formula	space group	case	theory	remark	theoretical band gap E_g [eV]	lab value
ordered Cs3Ta0.5Nb0.5Te4	#215	-	SCAN	-	1.63	-
ordered Ge1.5Si1.5N4	#146	(0001)-plane biaxial strain: -1.5%	DFT-HSE06	-	4.83	-
Cu2ZnSi2	#12	(001)-plane biaxial strain: +1%	DFT-HSE06	-	0.00	-
Fe2CoMn3	P2/m	-	DFT-PBEsol	not the ground state; doubtful	0.00	-
CrPt4Au3	#139	-	TM	-	0.00	-
Te	P3121	-	BLYP	-	0.46	band gap 0.33 eV (hexagonal)
C21H12OSe2	#13	-	rVV10	doubtful: the cells may differ in a second way, such as a distortion that only some of them made, so their differences needn't come from the stated change	0.73	-
AlB4NP4	R3m	at 10 GPa	HISS	-	0.00	-
ordered Cd0.25Hg0.75S0.5Te0.5	#160	uniaxially strained by -1% along [1-100]	DFT-r2SCAN	-	0.00	-
Mn3Si (trimanganese silicide)	#223	-	HISS	-	0.00	Mn3Si (Fm-3m): band gap 0 eV (metallic, no gap)
Ba5V5O14	#164	at 8 GPa	SCAN+rVV10	-	0.00	-
Ga2TeSe2	#1	-	HSEsol	-	1.92	-
GeBrF3	#36	at 3 GPa	r²SCAN+rVV10	-	3.88	-
ZnSnBi2	#59	uniaxially strained by -1% along [001]	DFT-HSE06	-	0.00	-
ZrMoWN3	#44	with the lattice vectors of ZrMoCrN3	DFT-HSE06	-	0.00	-
As4Te3	R-3m	-	HSE06+D3(BJ)	-	0.00	-
Ir3Co	#139	uniaxially strained by -1% along [001]	DFT-HSE06	-	0.00	-
ZrTe2 (zirconium ditelluride)	#186	-	optB88-vdW	-	0.00	-
MgV2O5	#63	at 9 GPa	DFT-HSE06	-	3.43	-
Ca2PtO4	Cmmm	at 3 GPa	DD-PBE0	-	3.69	-
BiGaTeO6	P312	-	DD-r²SCANH	-	4.37	band gap 3.49 eV (298 K, UV-vis diffuse reflectance)
ZnSnSSe	#186	(0001)-plane biaxial strain: +0.5%	DFT-HSE06	-	1.28	-
Au5Zn3	#123	(001)-plane biaxial strain: +1%	MS-PBEl	-	0.00	-
Hg3SeTe2	#9	-	HSE03	-	0.00	-
PtNi3Ge2	P4mm	-	mBEEF	-	0.00	-
LaPtAlO6	#149	(10-10)-plane biaxial strain: -2%	DFT-PBEsol	-	0.00	-
Pt2PdSe6	P-31m	+2.25% shear strain between [11-20] and [1-100]	HSE06+D3(BJ)	-	0.00	-
CdZn2Se3	#156	-	DFT (LDA)	-	0.49	-
Ni3Cu3Ga2	Pmmm	-1.5% biaxial strain in the (010) plane	DFT-HSE06	-	0.00	-
UFe2Ge2	#139	-	r²SCAN+SOC	doubtful	0.00	band gap 0 eV (ThCr2Si2 type, a metal, no gap)
CoNi2	#63	-	DFT-HSE06	-	0.00	-
Mg3La4Ge	P4/mmm	+1.5% biaxial strain in the (110) plane	DFT-HSE06	-	0.00	-